- Na₂CaSnSTe₃ [Cm, No. 8]: PBEsol G_H 3.59 GPa, Young's modulus E in the Hill approximation 9.91 GPa, Poisson's ratio (Voigt–Reuss–Hill average) 0.381, isotropic aggregate V_P 2.290 km s⁻¹, transverse wave speed c_T in a polycrystalline solid 1.005 km s⁻¹
- NbW₂Pt₃ intermetallic [P4/mmm, No. 123]: vdW-DF3-opt2 volume per atom 16 Å³/atom
- GeTiO₄ [P2/c, No. 13]: r²SCAN θ_D from the mean sound velocity 748.3 K
- La₃Al intermetallic [I4/mmm, No. 139]: PBEsol (remark: doubtful) basal-plane ρ_e-ph at 300 K 87.74 uOhm cm, e-ph resistivity at 300 K (I ∥ c) 105.5 uOhm cm, λ_e-ph 1.757, mean free path of electrons at 300 K 1.314 nm [experimental value: La3Al (Pm-3m): electron–phonon coupling constant = 0.88 (single crystal, by McMillan's formula, McMillan equation)]